Formula; Symmetry; System; observed; Method; Remark; Result
IrYF6; R-3; vacant F site; -; r²SCAN with HSE06 band edges; -; "unpaired electrons (charge +1) 2; unpaired electrons (charge 0) 1; unpaired electrons (charge -1) 0.00"
O3-type CrNaO2(10-11); -; terminated by a half layer of Na, with O beneath, from the bulk band edges; -; r²SCAN+U; -; electron affinity 0.38 eV
MgHg2S3; Imm2; self-trapped hole; -; r²SCAN+rVV10; no self-trapped carrier was found; trapping energy 0.00 eV
BeZnTe2; Pmn2_1; vacant Te site, 2a site at (0, 0.1, 0.38); -; DD-RSH-CAM; further charges may be stable; "transition level above valence band (+2/0) 0.52 eV; transition level below conduction band (+2/0) 2.35 eV; transition level above valence band (0/-2) 1.96 eV; transition level below conduction band (0/-2) 0.91 eV"
C12H2AgBr2N4; P-1; -; volume = 13.69 Å³/atom (110 K, diffraction); r²SCAN+rVV10; -; volume 13.3 Å³ per atom
Ag2MgGeS4; I-4; interstitial H; -; r²SCAN with HSE06 band edges; -; "transition level above valence band (+1/-1) 1.82 eV; transition level below conduction band (+1/-1) 0.60 eV"
Cs2I4O11; P2_1/c; substitutional Ca impurity at the Cs site, 4e (0.12, 0.25, 0.06); -; r²SCAN with HSE06 band edges; -; "transition level above valence band (+1/-1) 2.72 eV; transition level below conduction band (+1/-1) 1.61 eV"
Cu2Mg(PO4)2; P1; (100) surface, ending in half a plane of Cu over O, O and Mg and, on the other side, ending in half a plane of Cu over O, O and Cu; -; DFT-r2SCAN; -; "mean surface energy 0.72 J/m²; empty surface states below conduction bottom 0.67 eV; mean tensile surface stress averaged over directions -0.3 N/m"
In3VO6; R-3; (21-34) surface, ending in InO over InO and O; -; DFT-r2SCAN; -; surface energy 1.15 J/m²
FeCs5O4(100); P2_1/c; Cs-terminated, with O and Cs beneath; -; r²SCAN+U+rVV10; The ionisation energy lies outside the usual range, so it may be wrong; outer atoms move out from slab middle (Cs) -0.21 Å
4H-SiC; -; vacant C site, 2a site at (0, 0, 0.19); -; r²SCAN with HSE06 band edges; -; emission width at 300 K (hole capture at charge +1) 0.51 eV
B-type Gd2O3(100); -; terminated by a half layer of O, with GdO beneath; -; DFT-r2SCAN; -; "filled surface states above valence top 0.36 eV; tensile surface stress averaged over directions -0.2 N/m"
AlK2F5(100); P4/mmm; terminated by a half layer of K, with 2 F beneath, from the bulk band edges; -; DFT-r2SCAN; -; ionization potential 6.05 eV
Th2O9P2; Cmce; substitutional La impurity at the Th site, growth conditions most conducive to defect formation; -; r²SCAN with HSE06 band edges; -; "formation energy with Fermi level at valence band top (charge +2) 1.28 eV; formation energy with Fermi level at valence band top (charge 0) 2.52 eV; formation energy with Fermi level at valence band top (charge -1) 3.94 eV"
Co2CaSi2(001); I4/mmm; terminated by a half layer of Ca, with Si beneath; -; DFT-r2SCAN; -; outer atoms move out from slab middle (Ca) -0.19 Å
α-Al2O3; R-3c; C on Al's site next to C on Al's site; -; DFT-HSE06; "the host may rearrange around C_Al–C_Al(0); C_Al–C_Al(0) may not be converged"; "binding energy (positive if they attract) (Fermi level at mid-gap) 3.94 eV; binding energy (positive if they attract) (between neutral defects) 5.34 eV"
parkerite-type Bi2Rh3Se2; -; neutral vacant Bi site, 4i, frac. coords. 0.48 0 0.21, μ_Bi at the Bi-rich limit; -; DFT-r2SCAN; -; "unrelaxed formation energy 2.00 eV; change of net moment 0.0 μB"
MnO2H2; P-3m1; -; -; r²SCAN+U+rVV10; -; "exfoliation energy 37.7 meV/Å²; exfoliation energy 72 meV/atom; layer ionisation energy 2.98 eV; layer electron affinity 1.06 eV"
AgBS2; R3c; vacant Ag site, growth conditions most conducive to defect formation; -; r²SCAN with HSE06 band edges; further charges may be stable; formation energy with Fermi level at valence band top (charge -1) 1.50 eV
GaIrRuZr(110); F-43m; GaIrRuZr-terminated, with GaIrRuZr beneath; -; DFT-r2SCAN; -; tensile surface stress averaged over directions 4.3 N/m
NbSe5(010); Cmcm; terminated by 2 Se, with Se beneath; -; r²SCAN+rVV10; -; "cleavage energy 18.3 meV/Å²; tensile surface stress averaged over directions 0.0 N/m"
Pd2BaSb2(001); I4/mmm; terminated by a half layer of Ba, with Sb beneath; -; r²SCAN+rVV10; -; outer atoms move out from slab middle (Ba) -0.26 Å
Ag0.233Cu0.767GaO2; R-3m; random solid solution; -; DFT-HSE06; -; calculated band gap 2.28 eV
wurtzite GaN; -; vacant Ga site next to a substitutional Ca impurity at the Ga site; -; DFT-HSE06; "the host may rearrange around Ca_Ga–v_Ga(-1); Ca_Ga–v_Ga can rearrange into a lower defect"; binding energy (positive if they attract) (Ca_Ga(-1) + v_Ga(0) → Ca_Ga–v_Ga(-1)) 0.84 eV